Computed values

With DFT (PBE), we obtain for WMo$_{3}$ (P4/mmm) an atomic volume of 15.8 Å³ per atom.
With DFT-LDA, we obtain for bcc strontium an atomic volume of 46.3 Å³ per atom. As measured, Sr (Fm-3m) has a volume of 56.32 Å³/atom (diffraction).
Calculations on CaMg$_{2}$Bi$_{2}$ (P-3m1) with r2SCAN meta-GGA yield an atomic volume of 30.1 Å³ per atom. When it is measured, the volume is 29.57 Å³/atom (173 K, diffraction).
With r2SCAN meta-GGA, we obtain for AuCu3-type YIn3 (Pm-3m) (at 6 GPa) an atomic volume of 22.7 Å³ per atom. When YIn3 (Pm-3m) at ambient pressure is measured, the volume is 24.33 Å³/atom (diffraction).
With Tersoff (force field), we obtain for Ge$_{5}$Si (P3m1) an atomic volume of 22.2 Å³ per atom.
Calculations on magnesium silicide (Mg$_{2}$Si) (Fm-3m) with DFT (PBEsol) yield an atomic volume of 21.1 Å³ per atom. Measurements on Mg2Si (Fm-3m) find a volume of 21.34 Å³/atom (diffraction).
With r2SCAN meta-GGA, we obtain for hexagonal close-packed yttrium (under biaxial strain of -1.5% in the (11-20) plane) an atomic volume of 32.8 Å³ per atom. When unstrained Y (P63/mmc) is measured, the volume is 33.79 Å³/atom (diffraction).
With optB86b-vdW, we obtain for NaZnSb (P4/nmm) (at 3 GPa) an atomic volume of 22.5 Å³ per atom. As measured, NaZnSb (P4/nmm) at ambient pressure has a volume of 24.61 Å³/atom (diffraction).
With DFT (PBEsol), we obtain for BaSn (Cmcm) an atomic volume of 38.1 Å³ per atom. Experiment gives BaSn (Cmcm) a volume of 38.53 Å³/atom (diffraction).
With DFT (PBEsol), we obtain for titanium aluminide (TiAl) (P4/nmm) (superlattice period 2 + 2) an atomic volume of 16.1 Å³ per atom.
Calculations on Al$_{3}$PAs$_{2}$ (P3m1) with PET-OMAD-S (machine-learned potential) yield an atomic volume of 22.0 Å³ per atom.
Calculations on zinc-blende GaP (F-43m) with r2SCAN meta-GGA yield an atomic volume of 20.6 Å³ per atom. Experimentally, it has a volume of 20.24 Å³/atom (diffraction).
Calculations on In$_{2}$ScN$_{3}$ (P-3m1) with DFT (PBE) yield an atomic volume of 12.5 Å³ per atom.
With PET-OMAD-S (machine-learned potential), we obtain for MgCd$_{2}$Te$_{3}$ (I-4m2) an atomic volume of 33.9 Å³ per atom.
With DFT (PBEsol), we obtain for zinc-blende aluminum arsenide (uniaxially strained by -2.4% along [110]) an atomic volume of 22.7 Å³ per atom. Experiment gives unstrained AlAs (F-43m) a volume of 22.67 Å³/atom (diffraction).
Calculations on Mg$_{4}$H$_{5}$F$_{3}$ (Imm2) with DFT (PBE) yield an atomic volume of 10.7 Å³ per atom.
With PET-OMAD-S (machine-learned potential), we obtain for TiSiN (I-4m2) an atomic volume of 11.0 Å³ per atom.
With DFT-LDA, we obtain for zinc-blende gallium antimonide (P = 3 GPa) an atomic volume of 26.4 Å³ per atom.
With PET-MAD-S 1.6 (machine-learned potential), we obtain for GaAlN$_{2}$ (R3m) an atomic volume of 10.9 Å³ per atom.
With DFT (PBE), we obtain for wurtzite AlN (P63mc) (at 4 GPa) an atomic volume of 10.4 Å³ per atom. Measurements on AlN (P63mc) at ambient pressure find a volume of 10.43 Å³/atom (diffraction).
With DFT (PBEsol), we obtain for Ag$_{3}$Al (Fm-3m) an atomic volume of 16.3 Å³ per atom.
Calculations on sodium lutetium sulfide (NaLuS$_{2}$) (C2/m) with DFT-LDA yield an atomic volume of 20.3 Å³ per atom. Experimentally, NaLuS2 (R-3m) has a volume of 21.69 Å³/atom (300 K, diffraction).
Calculations on B20 PtAl (P213) with r2SCAN meta-GGA yield an atomic volume of 14.5 Å³ per atom.
With DFT-LDA, we obtain for zinc-blende cadmium telluride (under biaxial strain of +0.5% in the (001) plane) an atomic volume of 32.7 Å³ per atom. Measurements on unstrained CdTe (F-43m) find a volume of 34.01 Å³/atom (diffraction).
Calculations on Zr$_{2}$TaWN$_{2}$ (P4mm) with r2SCAN+SOC yield an atomic volume of 14.8 Å³ per atom.
Calculations on beta-PbO2 (P42/mnm) (at 6 GPa) with r2SCAN meta-GGA yield an atomic volume of 13.6 Å³ per atom. Measurements on PbO2 (P42/mnm) at ambient pressure find a volume of 13.88 Å³/atom (diffraction).
With DFT (PBEsol), we obtain for AlBPSb (P3m1) an atomic volume of 19.3 Å³ per atom.
With DFT (PBE), we obtain for K4ZnAsP (R3m) an atomic volume of 35.9 Å³ per atom.
Calculations on hexagonal tungsten carbide (under biaxial strain of +3% in the (0001) plane) with DFT (PBE) yield an atomic volume of 11.1 Å³ per atom. In the lab, unstrained WC (P-6m2) shows a volume of 10.38 Å³/atom (diffraction).
With r2SCAN meta-GGA, we obtain for V3MoAl2N2 (P3m1) an atomic volume of 11.8 Å³ per atom.
With PET-OMAD-S (machine-learned potential), we obtain for Hf$_{2}$TaC$_{2}$N (P-3m1) an atomic volume of 11.5 Å³ per atom.
With r2SCAN meta-GGA, we obtain for TiMoCu$_{2}$ (Pmmm) an atomic volume of 13.7 Å³ per atom.